Crystal; Space group; Case; experimental value; Method; Remark; Total magnetic moment per atom [Bohr magnetons per atom]
BaSrIrBiO6; P1; -; -; rev-vdW-DF2; -; 0.17
PdNi4; -; (100) film, about 7 Å thick ({211} on the underlying cubic axes), with Fe for the outermost Ni; -; PBEsol+SOC; -; 1.03
Fe5CoPtNi5; Cm; -; -; DFT (r2SCAN); -; 1.67
MnAu2Zn; Fm-3m; (110) surface, 4.4 Å film; -; DFT (r2SCAN); -; 1.15
CrIr; P4/mmm; (110) surface, 9.3 Å film; -; DFT-PBEsol; doubtful: the cells may be in different spin or electronic states, so their differences needn't come from the stated change; 0.24
CoPt; -; (001)-oriented film, thickness ≈ 7 Å, Ni substituted for the outermost Pt; -; DFT (LDA); -; 1.18
rhombohedral LaCrO3; -; -; -; hybrid DFT (HSE06); not the ground state; 0.60
LaCr2P2; I4/mmm; -; -; HSE03; -; 1.02
(110)-oriented Rh2NiAl surface; Fm-3m; film 4.2 angstroms in thickness; -; DFT (LDA); -; 0.38
(100)-oriented SmAu2Si2 surface; I4/mmm; film 4.3 angstroms in thickness; -; HSE12s; -; 1.29
MnSb2O6; P-31m; -; saturation moment per atom = 0.5444 μB (powder, in a saturating field, 2.4 K, pulsed-field magnetisation up to 25 T); r2SCAN+rVV10; -; 0.56
(100)-oriented zircon-type YbVO4 surface; -; film 3.5 angstroms in thickness; -; DFT-PBEsol; 4f moments left out; 0.00
U2Pt2In; P4/mbm; -; -; DFT (r2SCAN); not the ground state; 0.90
(10-10)-oriented La2Fe3 surface; P-3m1; film 10.5 angstroms in thickness; -; MS-PBEl; -; 0.85
(110)-oriented Ba2CaFeO6 surface; Fm-3m; film 8.7 angstroms in thickness; -; DFT (r2SCAN); -; 0.40
CoAuIn; P3m1; (11-20) surface, 4.4 Å film; -; hybrid DFT (HSE06); -; 0.63